Compound & Space group & Case & Theory & V/N [A^3/atom] & experiment \\
\hline
C6O3N6 & P63/m & - & r2SCAN+rVV10 & 12.7 & - \\
tetragonal Pm2HgSe & P4/mmm, #123 & - & r2SCAN & 28.2 & - \\
TlCdHfF7 & Cmcm & - & PBE0 & 16.4 & - \\
triclinic HfSn15H64 & P1, #1 & - & rev-vdW-DF2 & 15.6 & - \\
triclinic Ca35AuN12Te18 & P1, #1 & - & r2SCAN+rVV10 & 24.5 & - \\
tetragonal Zr2TcAl & P4/mmm, #123 & - & r2SCAN & 18.5 & - \\
cubic TlCu3S3 & Pm-3n, #223 & - & r2SCAN & 19.1 & - \\
hexagonal Dy3Al & P6_3/mmc, #194 & - & r2SCAN & 26.3 & - \\
ThB2O5 & C2/c & - & r2SCAN & 12.7 & volume = 12.59 Å³/atom (diffraction) \\
cubic Hf3TaN & Pm-3m, #221 & - & r2SCAN & 17.5 & - \\
Ba4CaZnSi8B4O28 & Cm & - & PBE0 & 13.1 & - \\
tetragonal ZrOTe & P4/nmm, #129 & - & HSE06+D3 & 18.4 & - \\
tetragonal zirconium oxide sulfide & - & - & HSE06 & 13.6 & ZrOS (P213): volume = 15.40 Å³/atom (diffraction) \\
monoclinic Li24Nb7MoO32 & Cm, #8 & - & r2SCAN & 9.2 & - \\
monoclinic MoRu2 & C2/m, #12 & - & r2SCAN & 14.2 & - \\
Sc8C3NCl4 & R-3m & no spin & r2SCAN & 15.6 & - \\
TlSe-type thallium indium sulfide & - & - & r2SCAN & 26.1 & TlInS2 (P63/mmc): volume = 23.63 Å³/atom (diffraction) \\
monoclinic Bi2Ga4S9 & P2_1/m, #11 & ISPIN = 1 & r2SCAN+rVV10 & 21.0 & - \\
cubic copper tantalum telluride & P-43m, #215 & - & r2SCAN+rVV10 & 25.7 & - \\
rhombohedral Cd3GaSbTe3 & R3m, #160 & - & r2SCAN+rVV10 & 33.1 & - \\
triclinic Hf3SnO8 & P-1, #2 & - & r2SCAN & 11.6 & - \\
AgInTe2 & I-42d & no spin & r2SCAN+rVV10 & 33.4 & AgInTe2 (I-42d): volume = 33.02 Å³/atom (diffraction) \\
hexagonal MoSn2 & P6_222, #180 & - & r2SCAN & 20.8 & - \\
monoclinic MgNiSi2 & P2_1/m, #11 & - & r2SCAN & 14.7 & - \\